{"formula": "KPrSiSe4", "sg": "P21, no. 4", "xc": "DFT-r2SCAN", "atomic volume [Å3/atom]": 29.5}
{"formula": "Sr5Mn5O13", "sg": "P4/m, no. 83", "measured": "volume = 12.29 Å³/atom (293 K, diffraction)", "xc": "r2SCAN+U", "atomic volume [Å3/atom]": 12.3}
{"formula": "Hf4NbC5", "sg": "I4/mmm, no. 139", "xc": "DFT-r2SCAN", "atomic volume [Å3/atom]": 12.2}
{"formula": "Au8Sn3", "sg": "P-1", "xc": "DFT-r2SCAN", "atomic volume [Å3/atom]": 20.7}